First-principles data

In<sub>2</sub>Al<sub>2</sub>PAs<sub>3</sub> (Pmm2, No. 25) by DD-PBE0+SOC → calculated band gap 1.4 eV
SrLi<sub>2</sub> (P6/mmm, No. 191) by HSE06 hybrid DFT → calculated band gap 0.0 eV
Rb<sub>2</sub>TaSBr<sub>5</sub> (I4mm, No. 107) by HSE06 hybrid DFT → calculated band gap 2.9 eV
V<sub>4</sub>MoAl (P4/mmm, No. 123) by HISS → calculated band gap 0.0 eV
orthorhombic SrCuO<sub>2</sub>, shear strain of +1.2% between the [010] and [001] directions by PBEsol+DMFT → calculated band gap 1.4 eV; vs experimental value: SrCuO2 (Cmcm): optical gap = 1.42 eV (roughly, for light polarised along the Cu–O chains, at 300 K, by optical absorption and photoreflectance, on a single crystal)
CaSiN2 (I-42d), at 15 GPa by mBEEF → calculated band gap 4.8 eV; vs experimental value: CaSiN2 (Pbca) at ambient pressure: optical gap = 4.5 eV (at an unstated temperature, by diffuse reflectance)
Si<sub>3</sub>GeSn<sub>2</sub> (P3m1, No. 156), biaxially strained by -2.25% in the (0001) plane by vdW-DF3-opt2 → calculated band gap 0.0 eV
CsClF6 (R-3m), -1% uniaxial strain along [11-20] by HISS → calculated band gap 5.2 eV